Calculated properties

In the lab, Zr0.5Ti0.5Se2 (P2/m) shows a volume of 23.13 Å³/atom (diffraction).
Q: What does GGA-PBE give for ordered Zr$_{0.5}$Ti$_{0.5}$Se$_{2}$ in No. 13?
A: The volume is 25.5 Å³ per atom.

Task: estimate the optB88-vdW result for Nb$_{2}$TlCsO$_{7}$ in No. 123.
Answer: density of states within about 0.4 eV of the Fermi level 0.281 states/eV per atom